Task: estimate the r2SCAN+rVV10 result for Rb2AgI3 (Pnma) (remark: without LO-TO splitting).
Answer: top zone-centre optical mode 121 cm^-1

Q: What does r2SCAN+U give for Na2CoCl4 (Pnma) (at 300 K)?
A: The median free path of the heat carriers is 14 nm, the median group speed of heat-conducting phonon modes is 1.7 km s⁻¹ and the median relaxation time τ of the heat carriers is 6.4 ps.

When ZrO2 (phase not stated) is measured, the thermal conductivity is 2 W/(m K) (273 to 1473 K).
Q: What does r²SCAN give for polar orthorhombic zirconium dioxide (at a temperature of 300 K)?
A: The lattice heat conductivity is 8.6 W m-1 K-1, the κ_lat without phonon-isotope scattering is 8.7 W m-1 K-1, the κ_lat (grain size 100 nm) is 6.0 W m-1 K-1, the lattice thermal diffusivity is 3.1 mm²/s, the constant-volume heat capacity is 2.75 MJ/(m³ K) and the anharmonic phonon line width in % of frequency (heat-capacity-weighted average) is 1.9.

Q: What does r²SCAN give for GaTi4N3 (P6_3/mmc)?
A: The plasma energy ħω_p is 1.7 eV, the Fermi velocity v_F (rms) is 0.29 ×10⁶ m/s, the electronic density of states N(E_F) for both spin directions is 0.14 per eV per atom, the λ_ep is 0.13, the transport electron-phonon coupling constant is 0.14 and the phonon energy at 50% of the integrated transport EPC strength λ_tr is 33 meV.

Q: What does r²SCAN give for InAl2N3 (Cc)?
A: The mean polar LO phonon energy is 92 meV.

Q: What does r²SCAN give for Nb2MoO8 (P1)?
A: The high-frequency relative permittivity is 4.87, the ionic dielectric constant is 17.8, the index of refraction is 2.21, the Δn is 0.186, the sub-gap reflectivity R is 0.142 and the electronic polarizability is 20.8 Å³ per formula unit.

Q: What does r²SCAN give for Pd3B (Pnma) (at a temperature of 300 K)?
A: The third-order force as a percentage of the second-order force for classical thermal displacements is 20, the 100 × τ_4ph⁻¹/τ_total⁻¹ for heat-carrying modes is 7 and the percentage contribution of tunneling to thermal conductivity is 10.

Q: What does r²SCAN give for Ba2Ag(BO3)2 (C2/m)?
A: The rms vibrational amplitude of silver along a single axis at T = 298 K is 0.091 angstrom, the rms vibrational amplitude of barium along a single axis at T = 298 K is 0.096 angstrom, the rms vibrational amplitude of boron along a single axis at T = 298 K is 0.093 angstrom and the rms vibrational amplitude of oxygen along a single axis at T = 298 K is 0.111 angstrom.

Q: What does r²SCAN give for Eu2GeOsO8 (C2) (at a temperature of 600 K)?
A: The lattice heat conductivity is 2.0 W m-1 K-1, the κ_lat without phonon-isotope scattering is 2.0 W m-1 K-1, the κ_lat (grain size 100 nm) is 1.7 W m-1 K-1, the lattice thermal diffusivity is 0.66 mm²/s, the constant-volume heat capacity is 3.02 MJ/(m³ K) and the anharmonic phonon line width in % of frequency (heat-capacity-weighted average) is 4.2.

Q: What does r2SCAN+U and HSE06 give for AgCoF3 (P-1)?
A: The maximum polar LO phonon wavenumber is 472 cm^-1.

Experimentally, Sn (Fd-3m) has a volume of 34.19 Å³/atom (diffraction).
Task: estimate the r²SCAN result for alpha-tin.
Answer: volume 35.4 Å³/atom

Q: What does r2SCAN + SOC give for holes in the valence band of B2 barium telluride (remark: The undoped crystal's own electrons and holes change the coefficient by 10 μV/K or more up to 10¹⁸ per cm³ at 900 K, and the second set's often at heavier doping and lower temperature too. Those values hang on the gap, and on giving electrons and holes the same relaxation time. r2SCAN usually makes a gap too narrow. HSE06 gives these bands a gap of 1.42 eV)?
A: The max. power factor/τ (T = 300 K) is 15 ×10¹⁰ W/(m K² s), the max. power factor/τ (T = 600 K) is 46 ×10¹⁰ W/(m K² s) and the max. power factor/τ (T = 900 K) is 87 ×10¹⁰ W/(m K² s).

Q: What does r²SCAN give for tantala (Ta2O5) (Cm) (at a temperature of 300 K)?
A: The third-order force as a percentage of the second-order force for classical thermal displacements is 13, the 100 × τ_4ph⁻¹/τ_total⁻¹ for heat-carrying modes is 9 and the percentage contribution of tunneling to thermal conductivity is 23.

Task: estimate the r2SCAN+U result for Sr2CoO2Cl2 (I4/mmm).
Answer: highest phonon frequency ω_max 619 cm^-1, highest zone-centre LO frequency 559 cm^-1, phonon band center 214 cm^-1, first-moment Debye temperature 411 K, widest phononic band gap 0 cm^-1 and ZPE 39.9 meV per atom

Q: What does r²SCAN give for La2Zr2O5S2 (I4/mmm)?
A: The average phonon frequency of the La atoms is 130 cm^-1, the average phonon frequency of the Zr atoms is 234 cm^-1, the average phonon frequency of the O atoms is 388 cm^-1 and the average phonon frequency of the S atoms is 232 cm^-1.

Task: estimate the r²SCAN result for SrAlRuO6 (P312) (at a temperature of 300 K).
Answer: lattice heat conductivity 3.2 W m-1 K-1, κ_lat without phonon-isotope scattering 3.2 W m-1 K-1, κ_lat (grain size 100 nm) 2.6 W m-1 K-1, lattice thermal diffusivity 1.4 mm²/s, constant-volume heat capacity 2.37 MJ/(m³ K) and anharmonic phonon line width in % of frequency (heat-capacity-weighted average) 3.1